PBE+D3 run on Tl2SnS3 (space group C2/m, no. 12) (remark: D3 may have made this false) finished: length of lattice vector a = 23.278 angstrom, lattice constant b = 3.901 angstrom, unit-cell parameter c = 7.461 angstrom, lattice angle β = 95.39 degrees
vdW-DF3-opt2 run on MnIrSn (space group F-43m, no. 216) finished: length of lattice vector a = 6.100 angstrom [experiment: a = 6.182 Å (diffraction)]